Calculated properties

rhombohedral Mg₂GaVO₆ (No. 146) | evGW0@r2SCAN | calculated Eg 4.4 eV
rhombohedral La₂CF₂ (No. 166) | evGW0@r2SCAN | calculated Eg 1.6 eV
trigonal BaMgCu₂P₂ (No. 164), +3% biaxial strain in the (10-10) plane, other dimensions held | HSE | calculated Eg 0.0 eV
orthorhombic Y₄S₃O₄ (No. 38), at 3 GPa | HSE | calculated Eg 3.3 eV
cubic Mg₇Sn (No. 225) | SCAN | calculated Eg 0.0 eV
orthorhombic Ru₄Cu (No. 71) | AM05 | calculated Eg 0.0 eV
Mg2AuInS4 (Fmm2) | PBE0 | calculated Eg 2.9 eV
cubic CrGa₁₂ (No. 204) | HSE12s | calculated Eg 0.0 eV
BiSbTe₃, 2D sheet | DFT-LDA | calculated Eg 0.8 eV
tetragonal Ca₃Cu₂O₄Cl₂ (No. 139), +2% biaxial strain in the (100) plane, other dimensions held | r²SCAN | calculated Eg 0.0 eV [measured: unstrained Ca3Cu2O4Cl2 (I4/mmm): band gap 1.4 eV (single crystal, 77 K, scanning tunnelling spectroscopy)]
trigonal CdHgSSe (No. 156), -1.6% biaxial strain in the (0001) plane | HSE | calculated Eg 0.7 eV
PbSnTe2 (P-1) | HSE12 | calculated Eg 0.7 eV